Computed values

DFT-PBE gives a neutral missing Ge atom in ordered Sn<sub>0.5</sub>Ge<sub>0.5</sub>O<sub>2</sub> (space group Cmmm) (24-atom host supercell, chemical potentials taken from the elemental phases) a formation energy of 10.9 eV. EAM (force field) gives the (0001) surface of TaCo3 (space group R-3m) (4.1 Å film) a surface energy γ of 2.0 J/m^2. rev-vdW-DF2 gives an ultrathin sheet of ordered Sn<sub>0.5</sub>Ge<sub>0.5</sub>S (space group Pmc2<sub>1</sub>) (layer count 3) (remark: doubtful) an ionization potential (IP) of 4.2 eV. MACE-MPA-0 (machine-learned potential) predicts that Sc<sub>2</sub>AlIn<sub>3</sub>N<sub>6</sub> (space group P1) has a bulk elastic modulus of 123 GPa. PBE0@PBE gives Rb3AuO2 (space group R-3c) a calculated max. energy gap near E<sub>F</sub> of 4.099 eV and a calculated E<sub>LUMO</sub> − E<sub>HOMO</sub> of 4.099 eV. DFT (r2SCAN) predicts that a (100)-oriented surface of niobium monoarsenide (space group I4<sub>1</sub>md) (film thickness 6.9 Å) has a calculated band-gap energy of 0.0 eV. Measurements on bulk NbAs (I41md) find a band gap of 0 eV (metallic, no gap). DFT-PBE predicts that a (0001)-oriented surface of hcp gold (space group P6<sub>3</sub>/mmc) (film thickness 4.8 Å) has an electron work function of 5.4 eV. Measurements on Au (Fm-3m) find a work function of 5.1 eV (approximate). r2SCAN+rVV10 predicts that a (010)-oriented surface of orthorhombic platinum monosilicide (space group Pnma) (film thickness 7.3 Å) (remark: doubtful: it includes the strain energy of another functional's geometry) has a surface energy γ of 1.8 J/m^2. PBE+D3(BJ) gives HfNbSe<sub>4</sub> (space group P2/m) a heat of formation of -1.0 eV atom⁻¹. DFT-PBE gives Ag-site Pd (site 2 of 3) in AuAg<sub>5</sub> (space group P-3m1) (site fraction 1/20) (remark: doubtful) a density of states within about 0.4 eV of the Fermi energy of 0.259 states/eV per atom. DFT-PBEsol predicts that neutral interstitial H in B2 LiHg (cell size N<sub>atoms</sub> = 32) has a density of states within about 0.4 eV of the Fermi energy of 0.299 states/eV per atom. DFT-PBE gives the (100) surface of NbNiAl2 (space group I-4m2) (7.5 Å film) an electron work function of 4.0 eV.